Calculated properties

Calculations on Th6N5 (C2/m) with r²SCAN yield a ΔHf of -1.50 eV atom⁻¹.
With HSE06, on the structure from r2SCAN+U, of the electrons alone, at long wavelengths, we obtain for clinopyroxene CaCoGe2O6 an optical birefringence of 0.040 and a refractive index n of 1.836.
Calculations on orthorhombic Y3CTe (Cmcm, #63) with r²SCAN yield a K0 of 74 GPa.
With Boltzmann equation in r2SCAN, we obtain for tetragonal Cd2GeSiP4 (I-4, #82) a r2SCAN BTE coherent share of κ_lat at 300 K of 0.43 %, a κL,max/κL,min at 300 K (r2SCAN, BTE) of 1.07, a minimum principal component of κph(300 K) from the BTE at the r²SCAN level of 12.39 W m⁻¹ K⁻¹, a ⟨Γ/ω⟩ (phonon BTE, r2SCAN, 300 K) of 0.90 % and an average lattice thermal conductivity at 300 K from the Boltzmann transport equation with r2SCAN of 12.99 W m⁻¹ K⁻¹.
Calculations on CuGa5O8 (F-43m) with r2SCAN+U (remark: without scattering by electrons) yield a lattice thermal conductivity along the a axis at 300 K from the Boltzmann transport equation with r2SCAN+U of 6.15 W m⁻¹ K⁻¹, a lattice thermal conductivity along the b axis at 300 K (BTE, r2SCAN+U) of 6.15 W m⁻¹ K⁻¹, a phonon thermal conductivity in the c direction at 300 K from the BTE with r2SCAN+U force constants of 6.15 W m⁻¹ K⁻¹, a lattice thermal conductivity along the most conductive direction at 300 K (BTE, r2SCAN+U) of 6.15 W m⁻¹ K⁻¹ and a r2SCAN+U BTE mean phonon thermal conductivity at 300 K neglecting phonon-isotope scattering of 6.18 W m⁻¹ K⁻¹.
With r²SCAN, we obtain for cubic Fe7Ge (Fm-3m, #225) a cell volume per atom of 12.2 Å³/atom.
Calculations on antifluorite Mg2Ge (Fm-3m, #225) with DD-RSH-CAM with spin-orbit coupling yield a theoretical bandgap energy of 0.42 eV. Experimentally, Mg2Ge (Fm-3m) has a band gap of 0.54 eV (polycrystal).
Calculations on tetragonal Mg2CdZnSe4 (I-42m, #121) with r2SCAN+rVV10 yield a lattice thermal conductivity along the most conductive direction at 300 K (BTE, r2SCAN) of 7.61 W m⁻¹ K⁻¹.
With r²SCAN, we obtain for the (130) surface plane of orthorhombic LaRhGa4 (Cmcm, #63) a specific surface energy of 1.09 J/m2.
Calculations on the (101) surface of TcCoGe4 (I4/mcm) (no spin) with r²SCAN (remark: perhaps lowered by a distortion) yield a specific surface energy of 0.85 J/m2.
With r2SCAN+U+rVV10, we obtain for orthorhombic TiCl2F (Immm, #71) a magnetization M of 0.00 μ_B/atom.
Calculations on Bi2GeS4 (R-3m) with r2SCAN+rVV10 yield a mass density of 6.05 g/cc, a decomposition energy ΔEd (compound minus competing phases) of 68 meV atom⁻¹ and a cohesive energy (E_coh) of 3.41 eV atom⁻¹.
With HSE06, we obtain for orthorhombic CuHg2AlTe4 (Pmn2_1, #31) a ΔHf of -0.39 eV atom⁻¹.
Calculations on monoclinic PbGeTe2 (Pm, #6) with r2SCAN+rVV10 yield a cell volume per atom of 32.0 Å³/atom.
Calculations on K4OsO5 (C2) with r²SCAN yield a rigidity modulus of 16 GPa and an elastic modulus of 41 GPa.
With r2SCAN+rVV10, we obtain for Mg2Cd3TeS4 (I-4m2) a theoretical bandgap energy of 1.34 eV.